Simulation summary

With r2SCAN, we obtain for orthorhombic Na$_{3}$POS$_{3}$ [Cmc2$_{1}$] a calculated band gap of 3.4 eV. With r2SCAN, we obtain for tetragonal CsNdRu$_{4}$As$_{4}$ [P4/mmm] a formation energy of -0.7 eV/atom. Calculations on hexagonal CaPd$_{2}$Al$_{3}$ [P6/mmm] with PBE yield a formation energy of -0.8 eV/atom. With r2SCAN, we obtain for TlMnTe2 [R3m] a net magnetic moment of 1.0 μB/atom. With r2SCAN0, we obtain for CsNaSiF6 [F-43m] a calculated least direct gap of 10.65 eV, a density of 3.42 g/cm³ and an energy above competing phases of 73 meV/atom. With r2SCAN, we obtain for tetragonal TlBa$_{2}$La$_{2}$Cu$_{2}$O$_{9}$ [I4/mmm] a formation energy of -2.2 eV/atom. With r2SCAN+rVV10, we obtain for K2NiO2 [I4/mmm] a volume of 19 Å³/atom. Measurements on K2NiO2 (I4/mmm) find a volume of 20.06 Å³/atom (diffraction). Calculations on trigonal Zr$_{3}$Te$_{4}$F$_{4}$ [P3m1] with r2SCAN+D4 yield a net magnetic moment of 0.0 μB/atom. With PBE, we obtain for rhombohedral Ca$_{2}$Ir$_{9}$B$_{6}$ [R$\bar{3}$m] a density of 13.03 g/cm³, an energy above competing phases of 13 meV/atom, a cohesive energy of 6.76 eV/atom and a states at Fermi level of 0.35 per eV per atom. Calculations on orthorhombic FeCl$_{4}$ [Cmmm] with r2SCAN+rVV10 yield a net magnetic moment of 0.0 μB/atom. With r2SCAN, we obtain for rhombohedral In$_{6}$TeO$_{12}$ [R$\bar{3}$] a density of 7.16 g/cm³, an energy above competing phases of 4 meV/atom and a cohesive energy of 4.39 eV/atom. With r2SCAN+U, we obtain for rhombohedral La$_{2}$Ni$_{3}$O$_{9}$ [R$\bar{3}$m] a net magnetic moment of 0.0 μB/atom. With r2SCAN, we obtain for Sr2AgCd [Fm-3m] a density of 5.24 g/cm³, an energy above competing phases of 56 meV/atom, a cohesive energy of 2.14 eV/atom and a states at Fermi level of 0.83 per eV per atom. With PBE, we obtain for trirutile Li$_{2}$CrF$_{6}$ a largest atomic moment of 1.60 μB, a magnetisation of 0.24 T, a size of the spin polarisation at Fermi level of 100 % and a lead of parallel spins over the best other order of 1 meV per magnetic atom. Calculations on tetragonal La$_{3}$Ni$_{2}$B$_{2}$N$_{3}$ [I4/mmm] with r2SCAN yield a formation energy of -1.1 eV/atom. Calculations on Sc2RhPd [Fm-3m] with PBE yield a formation energy of -0.9 eV/atom. Calculations on orthorhombic ScNiSn [Pnma] with r2SCAN yield a formation energy of -0.6 eV/atom. Calculations on cubic SrIn$_{2}$O$_{4}$ [Fd$\bar{3}$m] with r2SCAN+rVV10 yield a volume of 15 Å³/atom. When SrIn2O4 (Pnma) is measured, the volume is 13.10 Å³/atom (diffraction). Calculations on triclinic Y$_{13}$Rh$_{4}$Sb$_{9}$Te$_{4}$ [P$\bar{1}$] with r2SCAN yield a net magnetic moment of 0.0 μB/atom. With PBE, we obtain for monoclinic Cs$_{6}$Cu$_{2}$F$_{9}$ [Cm] a density of 4.11 g/cm³, an energy above competing phases of 52 meV/atom and a cohesive energy of 3.56 eV/atom. Calculations on monoclinic Sr$_{4}$Co$_{3}$O$_{9}$ [Cm] with r2SCAN+U yield a density of 5.49 g/cm³. Calculations on willemite-II Si$_{3}$N$_{4}$ with PBE yield a density of 3.41 g/cm³, an energy above competing phases of 99 meV/atom and a cohesive energy of 5.93 eV/atom. Experimentally, Si3N4 (α, P31c) has a cohesive energy of 5.9124 eV per atom. Experimentally, Si3N4 (β, P63/m) has a density of 3.194 g/cm³ (theoretical (X-ray) density). With r2SCAN, we obtain for tetragonal LuTi$_{2}$Ga$_{4}$ [I4/mmm] a formation energy of -0.6 eV/atom. With r2SCAN linear response, mean field, we obtain for monoclinic RbCoF$_{4}$ [P2$_{1}$/c] (transition: Néel) a mean-field Néel temperature by linear response of 377 K.